GdCuAs2 (P4/nmm): theory against experiment

Lattice constant c. Calculations give 9.946 Å with DFT-PBE. Measurements give 9.939 Å (powder X-ray diffraction).

Lattice constant a. Calculations give 3.935 Å with DFT-PBE. In the lab it is 3.917 Å (powder X-ray diffraction).